{"compound": "TiWS2Te2", "space_group": "P3m1", "method": "HSE06+D3(BJ)", "atomic volume [A^3/atom]": 20.5}
{"compound": "CaAg2Se2", "space_group": "P-3m1", "method": "HSE", "lowest zone-center optical phonon frequency (negative if imaginary) [cm⁻¹]": 64.05}
{"compound": "low-pressure Mg3BN3", "system": "(0001) biaxial strain, ε = -0.75%", "method": "GGA-PBEsol", "remark": "without LO-TO splitting", "top zone-centre optical mode [cm⁻¹]": 1818}
{"compound": "Cu2Si", "space_group": "Immm", "method": "LDA", "atomic volume [A^3/atom]": 11.6}
{"compound": "InGaAlVAs4", "space_group": "Pm", "system": "+2.4% uniaxial strain along [100]", "method": "r²SCAN", "atomic volume [A^3/atom]": 24.6}
{"compound": "Ca2ScTaO6", "space_group": "Fm-3m", "method": "r²SCAN+D3(BJ)-ATM", "atomic volume [A^3/atom]": 12.7}
{"compound": "Cu5Ga", "space_group": "Cmmm", "system": "+1% biaxial strain in the (001) plane", "method": "GGA-PBEsol", "atomic volume [A^3/atom]": 11.9}
{"compound": "SrLaPt2P2", "space_group": "P-3m1", "method": "PET-MAD-S 1.6 (machine-learned potential)", "remark": "without LO-TO splitting", "top zone-centre optical mode [cm⁻¹]": 253}
{"compound": "RbBrF2", "space_group": "R-3m", "method": "GGA-PBEsol", "lowest zone-center optical phonon frequency (negative if imaginary) [cm⁻¹]": 65.65, "mean electronic dielectric constant ε∞": 2.174, "orientationally averaged refractive index in the long-wavelength limit": 1.475, "birefringence (ne − no)": 0.203}
{"compound": "WTi2SiC4", "space_group": "P3m1", "method": "PET-OMat-S (machine-learned potential)", "elastic stiffness constant C44 [GPa]": 47.47, "Poisson's ratio from the Hill-averaged bulk and shear moduli": 0.349, "speed of sound (longitudinal, polycrystalline) [km s⁻¹]": 6.662, "polycrystalline transverse sound velocity [km s⁻¹]": 3.209, "Debye characteristic temperature from elastic data [K]": 462.3}
{"compound": "TaNb5AsBi5", "space_group": "Imm2", "method": "HISS", "calculated band gap [eV]": 0.00}
{"compound": "KN3", "space_group": "R-3m", "method": "HSE06+BSE", "binding energy of the lowest zero-momentum exciton [eV]": 4.037, "first bright exciton energy EX [eV]": 4.444}
{"compound": "NaNCO", "space_group": "R-3", "system": "pressure: 4 GPa", "method": "r²SCAN", "lowest zone-center optical phonon frequency (negative if imaginary) [cm⁻¹]": 48.19, "mean electronic dielectric constant ε∞": 2.208, "orientationally averaged refractive index in the long-wavelength limit": 1.486, "birefringence (ne − no)": 0.285}
{"compound": "La2Sr2S3OCl2", "space_group": "Pm", "method": "MACE-MPA-0 (machine-learned potential)", "E_f [eV/atom]": -2.36}
{"compound": "TiAg2Ga", "space_group": "P63/mmc", "method": "HSE", "E_f [eV/atom]": 0.12}
{"compound": "PdCuZn2", "space_group": "P4/mmm", "method": "rMS-RPBEl", "calculated band gap [eV]": 0.00}
{"compound": "Ag2CO3", "space_group": "P2_1/m", "system": "pressure: 2.5 GPa", "method": "r²SCAN", "lowest zone-center optical phonon frequency (negative if imaginary) [cm⁻¹]": 17.82}
{"compound": "CdZn2STeSe", "space_group": "C2", "method": "PET-OMAD-S (machine-learned potential)", "E_f [eV/atom]": -0.56}
{"compound": "Mg3HfZr2N6", "space_group": "C2/m", "method": "r²SCAN+D3(BJ)-ATM", "mh* (harmonic average over directions) [m0]": 0.496}
{"compound": "Ag2ZnSiO4", "space_group": "Pc", "system": "-1% uniaxial strain along [001]", "method": "HSE12", "atomic volume [A^3/atom]": 13.1, "observed": "unstrained Ag2ZnSiO4 (Pc): volume = 12.98 Å³/atom (diffraction)"}
{"compound": "SrGe2Bi", "space_group": "P4/mmm", "method": "GGA-PBEsol", "remark": "doubtful", "average Fermi velocity [10⁵ m/s]": 5.540}
{"compound": "Cu2GaAlSe4", "space_group": "I-4", "system": "+1.8% shear strain between [110] and [001]", "method": "GGA-PBEsol", "lowest zone-center optical phonon frequency (negative if imaginary) [cm⁻¹]": 62.34}
{"compound": "KCuC2", "space_group": "P4/mmm", "method": "HISS+SOC", "remark": "without LO-TO splitting", "top zone-centre optical mode [cm⁻¹]": 2097, "observed": "KCuC2 (P42/mmc): highest zone-centre phonon = 1959 cm⁻¹ (powder, Raman)"}
{"compound": "ZrPtPdZn", "space_group": "Imm2", "system": "lattice fixed to that of ZrPtNiZn", "method": "optB88-vdW", "density of states N(E) averaged over approximately EF ± 0.2 eV [states/eV per atom]": 0.576, "average Fermi velocity [10⁵ m/s]": 4.746}